Within DFT-HSE06, strontium silver gold oxide (Sr$_2$AgAuO$_4$) (C2/m) is found to have a calculated minimum vertical band gap of 3.086 eV, a m$_h$* (harmonic average over directions) of 0.846 m₀, a Voigt–Reuss–Hill shear modulus of 35.43 GPa, an isotropic Young's modulus in the Voigt–Reuss–Hill (VRH) scheme of 93.85 GPa, a Hill-averaged Poisson ratio of 0.325 and a longitudinal wave speed c$_L$ in a polycrystal of 4.350 km s⁻¹. GeH$_3$Cl (Cmc2$_1$) was studied in evGW@r2SCAN, where its calculated minimum vertical band gap equals 9.123 eV. Within DFT-HSE06, copper zirconium sulfide (Cu$_4$ZrS$_4$) (I$\bar{4}$2m) (ε$_{biax}$ = +0.8% in the (110) plane) is found to have a calculated minimum vertical band gap of 2.936 eV. calcium mercury fluoride (CaHgF$_4$) (P4/mmm) was studied in DFT-HSE06, where its calculated minimum vertical band gap equals 4.404 eV and its optical transition energy (median) equals 13.96 eV. Within evGW0@r2SCAN, CaSiO$_3$ (Imma) is found to have a calculated minimum vertical band gap of 6.955 eV. Within HISS, Te$_2$Se (P6$_3$mc) (at a pressure of 3 GPa) is found to have a calculated minimum vertical band gap of 0.780 eV. Within DD-RSH-CAM+SOC, Cd$_2$Pb$_2$S$_3$Se (R$\bar{3}$m) is found to have a calculated minimum vertical band gap of 1.048 eV. In2TlAl2Sb5 (Imm2) (at 6 GPa) was studied in r2SCAN0, where its calculated minimum vertical band gap equals 1.968 eV. Cd2Sn2P3Sb (C2) (+1.5% biaxial strain in the (010) plane) was studied in DFT-HSE06, where its calculated minimum vertical band gap equals 0.682 eV. Within B3PW91, barium scandium copper sulfide (BaScCuS$_3$) (Cmcm) is found to have a calculated minimum vertical band gap of 2.401 eV. When it is measured, the band gap is 2.06 eV (powder, diffuse reflection spectroscopy). Within DD-RSH-CAM, Sc$_2$LaF$_3$At$_6$ (Cm) (at the lattice parameters of LaY$_2$F$_3$At$_6$) is found to have a calculated minimum vertical band gap of 3.191 eV. strontium tantalum oxide (Sr$_2$Ta$_2$O$_7$) (Cmcm) was studied in DFT-HSE06, where its calculated minimum vertical band gap equals 4.424 eV. When Sr2Ta2O7 (Cmcm) is measured, the band gap is 4.6 eV (powder). Within RS-DDH, orthorhombic Sb$_2$Se$_3$ (Pnma) (ε$_{biax}$ = -3% in the (100) plane) is found to have a calculated minimum vertical band gap of 1.219 eV. Experiment gives unstrained Sb2Se3 (Pnma) a smallest direct gap of 1.22 eV. Within HISS+SOC, InAl$_3$AsBi$_3$ (Amm2) (remark: doubtful: the gap is so narrow that the bands may be crossed or inverted) is found to have a calculated minimum vertical band gap of 0.123 eV. Within DFT-HSE06, MgCd2ZnS4 (P-42m) (on the lattice of MgCd2ZnSe4) is found to have a calculated minimum vertical band gap of 2.381 eV. Within r2SCANh, C$_6$H$_4$ClNO$_2$ (P1) (at a pressure of 2 GPa) is found to have a calculated minimum vertical band gap of 4.204 eV. rubidium gold telluride (RbAu$_3$Te$_2$) (P$\bar{3}$m1) was studied in DD-RSH-CAM, where its calculated minimum vertical band gap equals 3.402 eV. Within GFN1-xTB (tight binding), GeSiC$_2$ (R3m) (shear strain of +2.4% between the [1$\bar{1}$00] and [0001] directions) is found to have a calculated minimum vertical band gap of 1.803 eV. Cd$_3$BeTeS$_3$ (R3m) (at the lattice parameters of BeHg$_3$TeS$_3$) was studied in evGW0@r2SCAN, where its calculated minimum vertical band gap equals 2.231 eV. magnesium oxide (MgO$_2$) (Pa$\bar{3}$) was studied in M08-HX, where its calculated minimum vertical band gap equals 9.847 eV. In experiments on MgO2 (Pa-3), the optical gap is 4.41 eV (nanostructure, UV-Vis absorption). sodium silver gold fluoride (Na$_3$Ag$_2$AuF$_6$) (C2/m) (ε$_{biax}$ = -0.8% in the (001) plane) was studied in DFT (LDA), where its calculated minimum vertical band gap equals 1.875 eV. Rb2AuI (P4/mmm) (on the lattice of Rb2AuBr) was studied in DFT-HSE06, where its calculated minimum vertical band gap equals 2.908 eV. CClF$_3$ (Cmc2$_1$) (at a pressure of 8 GPa) was studied in MVS, where its calculated minimum vertical band gap equals 7.758 eV. SrVNO2 (Ima2) was studied in evGW@r2SCAN, where its calculated minimum vertical band gap equals 3.951 eV.